{"formula": "orthorhombic CdZn₅O₆", "sg": "#25", "xc": "r2SCAN-L", "theoretical Eg^dir [eV]": 0.522}
{"formula": "Ba3Sc2Cu2O5S2", "sg": "I4/mmm", "expt.": "band gap = 3.24 eV (powder, diffuse reflectance)", "xc": "r2SCAN50", "theoretical Eg^dir [eV]": 5.896}
{"formula": "rhombohedral ScAlPAs", "sg": "#160", "xc": "B1WC", "theoretical Eg^dir [eV]": 2.347}
{"formula": "hexagonal cadmium selenide", "expt.": "band gap = 1.74 eV (hexagonal)", "xc": "HSE", "theoretical Eg^dir [eV]": 1.580}
{"formula": "SrSn2Se3", "sg": "P-3m1", "xc": "HSE03", "theoretical Eg^dir [eV]": 0.644}
{"formula": "Hf2TiS6", "sg": "P-3m1", "case": "+2% biaxial strain in the (0001) plane", "xc": "DD-RSH-CAM", "theoretical Eg^dir [eV]": 1.718}
{"formula": "monoclinic In₂TeSSe", "sg": "#9", "xc": "SCAN0", "theoretical Eg^dir [eV]": 3.108}
{"formula": "trigonal Hf₂As₂Se", "sg": "#164", "xc": "HSE", "theoretical Eg^dir [eV]": 0.795}
{"formula": "CuAu-ordered In₀.₅Ga₀.₅P", "case": "+0.5% uniaxial strain along [001]", "expt.": "unstrained In0.5Ga0.5P (alloy, F-43m): band gap = 1.9 eV (298 K, direct, random alloy (disordered Ga/In))", "xc": "DD-r2SCANH", "theoretical Eg^dir [eV]": 1.790}
{"formula": "trigonal MgCdZnO₃", "sg": "#156", "case": "+1.5% uniaxial strain along [1-100]", "xc": "HSE", "theoretical Eg^dir [eV]": 1.985}
{"formula": "cubic lithium tetraselenophosphate", "sg": "#215", "xc": "GGA-PBEsol", "theoretical Eg^dir [eV]": 2.102}
{"formula": "hexagonal ordered CdS₀.₅Se₀.₅", "sg": "#186", "xc": "evGW@r2SCAN", "remark": "doubtful: differences from other cells or methods may come from unequal k-meshes, smearings or other settings", "theoretical Eg^dir [eV]": 1.804}